{"compound": "Pb₂TiSnO₆", "space_group": "P4mm, #99", "method": "rVV10", "length of lattice vector a [Å]": 3.906, "cell length c [Å]": 9.489, "ρ [g/cc]": 7.764, "mean nearest-neighbour distance [Å]": 2.070, "smallest first-neighbour distance of tin [Å]": 1.973, "maximum distance from Sn to its first-shell neighbors [Å]": 2.077}
{"compound": "MgScGaO₄", "space_group": "R3m, #160", "system": "uniaxial strain ε = +1.5% along [0001]", "method": "DFT (PBE)", "length of lattice vector a [Å]": 3.316, "cell length c [Å]": 25.68, "ρ [g/cc]": 4.136, "mean nearest-neighbour distance [Å]": 1.994, "smallest first-neighbour distance of magnesium [Å]": 1.983, "maximum distance from Mg to its first-shell neighbors [Å]": 2.022}
{"compound": "LuAl3O6", "space_group": "R3", "system": "-0.8% uniaxial strain along [1-100]", "method": "DFT (PBE)", "length of lattice vector a [Å]": 5.014, "cell length c [Å]": 13.41, "ρ [g/cc]": 5.970, "mean nearest-neighbour distance [Å]": 1.911, "smallest first-neighbour distance of aluminum [Å]": 1.860, "maximum distance from Al to its first-shell neighbors [Å]": 2.025}
{"compound": "ordered Sn₀.₂₅Si₀.₂₅Ge₀.₅", "space_group": "P4̄m2, #115", "method": "DFT (PBE)", "length of lattice vector a [Å]": 4.165, "cell length c [Å]": 5.926, "ρ [g/cc]": 4.717, "mean nearest-neighbour distance [Å]": 2.517, "smallest first-neighbour distance of germanium [Å]": 2.477, "maximum distance from Ge to its first-shell neighbors [Å]": 2.640}
{"compound": "WC-type ZrTe", "method": "DFT (PBE)", "length of lattice vector a [Å]": 3.795, "cell length c [Å]": 3.890, "ρ [g/cc]": 7.490, "mean nearest-neighbour distance [Å]": 2.930, "measured": "a = 3.764, c = 3.86 Å (295 K, powder X-ray diffraction)"}
{"compound": "NbPtSe₂Te₂", "space_group": "P2/m, #10", "method": "PBE+D3(BJ)", "length of lattice vector a [Å]": 5.792, "unit-cell parameter b [Å]": 3.685, "cell length c [Å]": 6.739, "ρ [g/cc]": 8.104, "mean nearest-neighbour distance [Å]": 2.632, "conventional unit cell angle β [degrees]": 92.64}
{"compound": "Nb₃W₂Mo₂", "space_group": "Fmm2, #42", "method": "r2SCAN meta-GGA", "length of lattice vector a [Å]": 3.203, "unit-cell parameter b [Å]": 4.540, "cell length c [Å]": 32.10, "ρ [g/cc]": 11.93, "mean nearest-neighbour distance [Å]": 2.743, "smallest first-neighbour distance of niobium [Å]": 2.778}
{"compound": "ordered Ge₀.₈₇₅Si₀.₁₂₅", "space_group": "P3m1, #156", "system": "biaxially strained by -1% in the (0001) plane", "method": "DFT (PBE)", "length of lattice vector a [Å]": 4.003, "cell length c [Å]": 13.30, "ρ [g/cc]": 4.827, "mean nearest-neighbour distance [Å]": 2.453, "smallest first-neighbour distance of germanium [Å]": 2.424, "maximum distance from Ge to its first-shell neighbors [Å]": 2.511}
{"compound": "TaWSe4", "space_group": "P-6m2", "method": "rev-vdW-DF2", "length of lattice vector a [Å]": 3.383, "cell length c [Å]": 12.88, "ρ [g/cc]": 8.855, "mean nearest-neighbour distance [Å]": 2.576, "measured": "W0.50Ta0.50Se2 (alloy, CdCl2 type, R-3m): density = 8.999 g/cm³ (powder, X-ray density)"}
{"compound": "In₆As₃SbP₂", "space_group": "P31m, #157", "system": "uniaxial strain ε = -1% along [0001]", "method": "DFT (PBEsol)", "length of lattice vector a [Å]": 7.453, "cell length c [Å]": 6.983, "ρ [g/cc]": 5.425, "mean nearest-neighbour distance [Å]": 2.597, "smallest first-neighbour distance of arsenic [Å]": 2.631, "maximum distance from As to its first-shell neighbors [Å]": 2.633}
{"compound": "CaMg₉Co₂", "space_group": "P6/mmm, #191", "system": "uniaxial strain ε = -0.8% along [11̄00]", "method": "DFT (PBEsol)", "length of lattice vector a [Å]": 8.738, "cell length c [Å]": 3.969, "ρ [g/cc]": 2.371, "mean nearest-neighbour distance [Å]": 2.711, "smallest first-neighbour distance of magnesium [Å]": 2.525, "maximum distance from Mg to its first-shell neighbors [Å]": 3.254}
{"compound": "SnPb₂S₃", "space_group": "I4/mmm, #139", "system": "uniaxial strain ε = -1.5% along [001]", "method": "DFT (PBE)", "length of lattice vector a [Å]": 4.223, "cell length c [Å]": 17.61, "ρ [g/cc]": 6.656, "mean nearest-neighbour distance [Å]": 2.903, "smallest first-neighbour distance of sulfur [Å]": 2.880, "maximum distance from S to its first-shell neighbors [Å]": 3.000}
{"compound": "Zn₂MnP₂O₉", "space_group": "I4cm, #108", "method": "PBE+U", "length of lattice vector a [Å]": 9.103, "cell length c [Å]": 9.146}
{"compound": "Hf₂Au₃Ga₃", "space_group": "Amm2, #38", "system": "uniaxial strain ε = -1.6% along [001]", "method": "DFT (PBEsol)", "length of lattice vector a [Å]": 4.646, "unit-cell parameter b [Å]": 5.994, "cell length c [Å]": 9.826, "ρ [g/cc]": 14.04, "mean nearest-neighbour distance [Å]": 2.812, "smallest first-neighbour distance of gallium [Å]": 2.805}
{"compound": "AuCuSn₂", "space_group": "P3̄m1, #164", "system": "uniaxial strain ε = +0.75% along [11̄00]", "method": "DFT (PBE)", "length of lattice vector a [Å]": 4.321, "cell length c [Å]": 5.344, "ρ [g/cc]": 9.632, "mean nearest-neighbour distance [Å]": 2.719, "smallest first-neighbour distance of tin [Å]": 2.767, "maximum distance from Sn to its first-shell neighbors [Å]": 2.883, "measured": "unstrained AuCuSn2 (P-3m1): a = 4.26, c = 5.269 Å (single crystal, X-ray diffraction)"}
{"compound": "ferroelectric LiNbO₃", "system": "biaxially strained by +0.75% in the (0001) plane", "method": "DFT (PBE)", "length of lattice vector a [Å]": 5.225, "cell length c [Å]": 13.95, "ρ [g/cc]": 4.467, "mean nearest-neighbour distance [Å]": 1.930, "smallest first-neighbour distance of niobium [Å]": 1.886, "maximum distance from Nb to its first-shell neighbors [Å]": 1.886, "measured": "unstrained LiNbO3 (trigonal 3m, R3c): density = 4.64 g/cm³ (single crystal); unstrained LiNbO3 (trigonal, R3c): a = 5.148 Å (single crystal)"}